Sc2TaNbO8 (Immm), (001) surface, 10.3 Å film / DFT-PBE / calculated band gap 2.03 eV
MgZn₂O₃ (I-4m2), neutral missing oxygen atom (next to 4 Zn), under -2.4% of biaxial strain in the (001) plane, 30-atom cell, from the pure elements / BLYP (remark: doubtful: it includes the strain energy of another functional's geometry) / E_f 3.18 eV
hcp Y (P63/mmc), (10-10) surface, 18.7 Å film / r²SCAN+rVV10 / workfunction 3.46 eV; vs lab value: Y (hcp, P63/mmc): work function 3.1 eV (polycrystal)
rocksalt CaS(001) surface (Fm-3m), 8.5 Å film / WC (remark: doubtful: it includes the strain energy of another functional's geometry) / surface energy 0.49 J m-2
ZrTiGe₂Si₂ (C2) / PET-MAD-S 1.6 (machine-learned potential) / enthalpy of formation -0.45 eV/atom
LiCoF4 (P21/c), (010) surface, 9.6 Å film / hybrid DFT (HSE06) (remark: not the ground state) / maximum atom-resolved spin moment 3.160 Bohr magnetons
ZnInGaTe₄ (I-4) / PBEsol0 (remark: doubtful: it includes the strain energy of another functional's geometry) / ZnIn₂Te₄–ZnGa₂Te₄ mixing energy (I-4 endmembers as reference) 2.428 meV/atom
B2 NiAl (Pm-3m), (110) surface, 10.2 Å film / DFT-PBE / density of states within about 0.2 eV of the Fermi energy 0.494 states/eV per atom
Sc₃InGaN₅ (R3m) / DFT (LDA) / polycrystalline P-wave velocity 7.964 km/s / transverse elastic wave velocity in the polycrystal 4.437 km/s / ΘD (elastic) 665.8 K
CdPb(11-20) surface (P-6m2), 5.1 Å film / PW91 / calculated band gap 0.00 eV
alpha-LiH₂N, neutral missing lithium atom (13-fold site), 32-atom cell / DFT-PBEsol / average outward relaxation of the first-neighbor shell around the defect -0.022 Å / maximum atomic displacement in the host lattice 0.544 Å
L12 MnPt₃ (Pm-3m) / DFT-PBEsol / total magnetic moment per atom 1.07 Bohr magnetons per atom; vs lab value: saturation moment per atom 1.01 μB